Simulation summary

SnHfCa2O6 (space group No. 225), at 4.5 GPa; optB88-vdW; calculated band gap: 4.1 eV
Zn2SeTe (space group No. 156), at 4 GPa; HSE06@PBE; calculated band gap: 1.5 eV; vs lab value: ZnSe0.5Te0.5 (alloy, F-43m) at ambient pressure: band gap = 2.12 eV
VTiO3 (space group No. 148), (11-20) biaxial strain, ε = +1%; WC; calculated band gap: 0.2 eV
ZrTiCa2O6 (space group No. 123); HSE06; calculated band gap: 3.9 eV
Ge5Si7 (space group No. 25); HSE03; calculated band gap: 0.9 eV
TaBiPb2O6 (space group No. 87); PBE; calculated band gap: 1.3 eV
Al3P2As (space group No. 156), [11-20]–[1-100] shear strain: +2.25%; GW (G0W0 from PBE); calculated band gap: 1.9 eV
CoSbS (space group P213), -1% uniaxial strain along [001]; LDA; calculated band gap: 0.5 eV; vs lab value: unstrained CoSbS (Pbca): band gap = 0.69 eV (polycrystal, Arrhenius slope of the intrinsic resistivity above 700 K)
GaInN2 (space group No. 156), +1.5% axial strain in the [1-100] direction; r2SCAN; calculated band gap: 0.6 eV; vs lab value: In0.5Ga0.5N (alloy, wurtzite, P63mc): band gap = 1.75 eV (film, 295 K, optical absorption)
InSe, two-dimensional (2D) nanosheet, uniaxial strain of +4% parallel to the shortest primitive vector, no Poisson relaxation; PBE; calculated band gap: 1.3 eV
rock-salt BaSe (space group No. 225); HSE06@PBE; calculated band gap: 2.8 eV; vs lab value: band gap = 3.6 eV
Pd3Ni5 (space group No. 139); vdW-DF-C09; calculated band gap: 0.0 eV